When Cu3NbSe2S2 (space group Cmm2) (+1% biaxial strain parallel to (001), zero out-of-plane strain) is calculated with MACE-MPA-0 (machine-learned potential), the ΔE vs. the undeformed cell is 1.327 meV atom⁻¹ and the mean biaxial stress (tension positive) is 0.924 GPa. We ran DFT-PBE on Hf3Pt (space group P63/mmc) and found that its V/N is 20.0 Å³ per atom. When 2H-molybdenum(IV) telluride (space group P63/mmc) (external pressure of 1 GPa) is calculated with GW (G₀W₀@PBE), the theoretical band gap is 0.93 eV. As measured, MoTe2 (P63/mmc) at ambient pressure has a band gap of 1.0 eV (indirect, bulk). When an ultrathin sheet of GeSSe (fixed SnSSe cell) is calculated with DFT-PBEsol, the orientationally averaged effective hole mass (harmonic average) is 0.419 mₑ. We ran PET-OMAD-S+D3(BJ) (machine-learned potential) on ScInO3 (space group R3c) (+0.75% (10-10) biaxial strain) and found that its ΔE vs. the undeformed cell is 1.021 meV atom⁻¹ and its mean biaxial stress (tension positive) is 1.764 GPa. We ran DFT-PBE on RbLuSe2 (space group R-3m) (+3% uniaxial strain along [0001]) (remark: without LO-TO splitting) and found that its top zone-centre optical mode is 169 cm^-1. When MnPtAgPb (space group P-43m) is calculated with SevenNet-0 (machine-learned potential), the E_f is 0.07 eV per atom. When MgV2F10 (space group C2/m) is calculated with PBE+U, the V/N is 14.4 Å³ per atom. We ran DFT-PBEsol on hafnium titanate (space group I41/amd) and found that its mass per unit volume is 6.713 g/cm3, its avg. NN distance r_NN is 1.845 Å, its unit-cell parameter a is 6.737 Å, its lattice constant c is 6.330 Å and its ⟨d⟩ from the Ti site to its 4 NNs is 1.796 Å. When HfTiO4 (Pbcn) is measured, the density is 7.21 g/cm³. We ran DFT-HSE06 on LaPrCl6 (space group P-6) and found that its magnetic moment is 0.25 Bohr magnetons per atom. We ran rev-vdW-DF2 on NiBN2 (space group P-6m2) and found that its electronic DOS in a window of about ±0.2 eV centered on the Fermi energy is 0.432 states/eV per atom. We ran DFT-HSE06 on WOSe (space group P-6m2) (-3% uniaxial strain along [0001]) (remark: doubtful: the step to a band edge, which was taken from another method's bands, may not hold here) and found that its theoretical band gap is 0.00 eV. When MnRuAs (space group P-62m) (-3% (0001) biaxial strain) is calculated with DFT-PBE, the V/N is 14.4 Å³ per atom. When unstrained MnRuAs (P-62m) is measured, the volume is 14.76 Å³/atom (diffraction). When magnesium tin nitride (space group R3m) (+3% (11-20) biaxial strain) is calculated with DFT-PBEsol, the strain component in the direction normal to (11-20) is -1.658 %. We ran DFT-PBEsol on TiPtSi2 (space group Pmmm) and found that its V/N is 13.9 Å³ per atom. When SrCaSn2O6 (space group I-42m) (fixed SrCaRu2O6 cell) is calculated with vdW-DF-C09, the theoretical minimum direct energy gap is 3.094 eV.